## antimony trisulfide (Sb<sub>2</sub>S<sub>3</sub>) (R-3m)
LDA results
remark: doubtful: the gap is so narrow that the bands may be crossed or inverted
theoretical band-gap energy: 0.12 eV
measured: Sb2S3 (Pnma): band gap 1.62 eV

## HfPtSe<sub>2</sub>Te<sub>2</sub> (P2/m)
PBEsol results
remark: doubtful
electronic density of states near the Fermi level (within about 0.2 eV): 0.320 states/eV per atom

## tungsten disulfide (WS<sub>2</sub>) (P6<sub>3</sub>/mmc), +1.2% isotropic strain within the (0001) plane
HSE06 results
theoretical band-gap energy: 1.36 eV
measured: WS2 (layered van der Waals crystal, P63/mmc): band gap 1.4 eV (300 K, ionic liquid-gated ambipolar transistor transfer curves)

## rocksalt scandium nitride, under uniaxial strain of +2.4% in the [110] direction, other dimensions fixed
SCAN results
E<sub>strained</sub> − E<sub>unstrained</sub>: 6.435 meV/atom
σ (uniaxial, tension positive): 9.335 GPa

## cuprite-type silver oxide, -1% isotropic strain within the (001) plane
SCAN results
E<sub>strained</sub> − E<sub>unstrained</sub>: 0.594 meV/atom
mean in-plane stress σ<sub>∥</sub> (positive = tensile): -0.475 GPa

## Sn<sub>2</sub>GeSe<sub>6</sub>, nanosheet, isotropic in-plane strain of +3%
PET-OMat-S (machine-learned potential) results
remark: without LO-TO splitting
maximum zone-center phonon frequency (no LO-TO splitting): 250 cm-1

## ScInO3 (R32)
PBEsol results
volume: 12.2 A^3/atom

## lithium iron phosphate (LiFePO<sub>4</sub>) (Pnma), -3% biaxial strain in (001), no Poisson relaxation
r2SCAN results
remark: not the ground state
maximum local spin moment: 3.647 μ_B
measured: unstrained LiFePO4 (olivine, Pnma): ordered moment 3.8 μB (for Fe, neutron diffraction)

## Sn<sub>5</sub>MgO<sub>6</sub> (P4mm), P = 2 GPa
PBEsol+D3 results
remark: doubtful: the gap is so narrow that the bands may be crossed or inverted
theoretical band-gap energy: 0.14 eV

## magnesium germanium nitride (MgGeN<sub>2</sub>) (P3m1), -0.8% isotropic strain within the (0001) plane
PET-MAD-S 1.6 (machine-learned potential) results
volume: 11.8 A^3/atom

## BST50 (BaSrTi<sub>2</sub>O<sub>6</sub>) (Fm-3m)
WC results
E<sub>form</sub>: -3.40 eV atom⁻¹

## InAlPSb (P3m1)
SevenNet-l3i5 (machine-learned potential) results
volume: 27.8 A^3/atom

## manganese(II) chloride (MnCl<sub>2</sub>) (C2/m), +2.4% isotropic strain within the (001) plane
LDA results
magnetization M: 0.00 μB per atom

## Cr2PAs (Pmn21)
LDA results
electronic density of states near the Fermi level (within about 0.2 eV): 1.027 states/eV per atom
spin polarization ratio near the Fermi energy: 31.44 %
maximum local spin moment: 0.826 μ_B

## WMo (Cmmm), under uniaxial strain of +1.5% in the [001] direction, other dimensions fixed
PBE results
remark: without LO-TO splitting
maximum zone-center phonon frequency (no LO-TO splitting): 230 cm-1

## ZnCd3S4 (Cm), +3% uniaxial strain along [001]
GLLB-SC results
theoretical minimum direct band gap: 2.499 eV